First-principles data

alpha-Zr (space group P63/mmc) by DFT-PBE => calculated VBM–CBM gap 0.00 eV [measured: band gap 0 eV (a metal, no gap)]
rhombohedral AcBiFe₂O₆ (space group R3) by DFT-HSE06 => calculated VBM–CBM gap 3.36 eV
rhombohedral RbIrF₆ (space group R-3m) by DFT-r2SCAN => calculated VBM–CBM gap 0.47 eV
tetragonal Ag₂LaAlS₄ (space group I-42m) by DFT-HSE06 => calculated VBM–CBM gap 1.22 eV
tetragonal TbB₄ (space group P4/mbm), no spin by DFT-PBE (remark: 4f levels left out) => calculated VBM–CBM gap 0.00 eV
triclinic Li₃Mn₂Sb₃O₁₂ (space group P1) by r2SCAN+U => calculated VBM–CBM gap 1.68 eV
MgInPTe (space group I212121) by HSEsol => calculated VBM–CBM gap 1.70 eV
cubic CaCl₂ (space group Fm-3m) by vdW-DF-cx => calculated VBM–CBM gap 4.84 eV [measured: CaCl2 (Pnnm): band gap 10.5 eV (single crystal, XPS and quantum yield)]
orthorhombic VBr₄F (space group Fmm2) by DFT-HSE06 => calculated VBM–CBM gap 1.46 eV
orthorhombic K₂S₃ (space group Cmc2₁) by DFT-HSE06 => calculated VBM–CBM gap 2.36 eV
monoclinic KFeCr₂O₈ (space group C2/m) by DFT-r2SCAN => calculated VBM–CBM gap 1.68 eV
rhombohedral CdPbPo₂ (space group R-3m) by DFT-HSE06 => calculated VBM–CBM gap 0.00 eV
monoclinic B₅CN (space group C2) by DFT-PBE => calculated VBM–CBM gap 1.75 eV
KN3 (space group R-3m) by DFT-HSE06 => calculated VBM–CBM gap 5.36 eV
monoclinic BeSiO₃ (space group Cc) by DFT-HSE06 => calculated VBM–CBM gap 7.50 eV
tetragonal Li₃NiOF₃ (space group P4/mmm) by r2SCAN+U => calculated VBM–CBM gap 3.46 eV
Th3O2Te3Cl2 (space group P21/m) by DFT-HSE06 => calculated VBM–CBM gap 1.21 eV
BaSrIrH5 (space group P4/nmm) by DFT-HSE06 => calculated VBM–CBM gap 0.83 eV
trigonal Ba₃CdNb₂O₉ (space group P-3m1) by DFT-r2SCAN => calculated VBM–CBM gap 3.50 eV
orthorhombic ScVO₄ (space group Cmcm) by DFT-HSE06 => calculated VBM–CBM gap 4.63 eV [measured: ScVO4 (I41/amd): optical gap 3.49 eV (77 K, lowest band of the luminescence excitation spectrum)]
Tm3Sc4S8 (space group P4/mmm) by DFT-PBE (remark: 4f levels left out) => calculated VBM–CBM gap 0.00 eV
AlF3·3H2O (space group Pc) by GW (G₀W₀@r2SCAN) => calculated VBM–CBM gap 11.38 eV
triclinic Li₈O(BO₃)₂ (space group P-1) by DFT-HSE06 => calculated VBM–CBM gap 6.30 eV
monoclinic AlICl₆ (space group P2₁) by r2SCAN+rVV10 => calculated VBM–CBM gap 2.51 eV
tetragonal Tl₂ZnBr₄ (space group P4₂/mcm) by DD-r2SCANH with spin-orbit coupling => calculated VBM–CBM gap 4.20 eV
rhombohedral Li₃TeS₃Cl (space group R3m) by r2SCAN+rVV10 => calculated VBM–CBM gap 2.75 eV
orthorhombic RbKAu₂Te₂ (space group Pmma) by DFT-HSE06 => calculated VBM–CBM gap 1.39 eV
tetragonal Cs₂GeClF₅ (space group I4mm) by DFT-HSE06 => calculated VBM–CBM gap 6.46 eV
orthorhombic TlOH·H₂O (space group Cmc2₁) by DFT-HSE06 => calculated VBM–CBM gap 4.02 eV
cubic LiCu₃TiS₄ (space group P-43m) by DD-r2SCANH with spin-orbit coupling => calculated VBM–CBM gap 2.74 eV [measured: band gap 2.23 eV (powder, diffuse reflectance)]
N2S5O7 (space group P1) by DFT-HSE06 => calculated VBM–CBM gap 3.27 eV
tetragonal Rb₂PdSe₆ (space group P-4) by DFT-HSE06 => calculated VBM–CBM gap 1.35 eV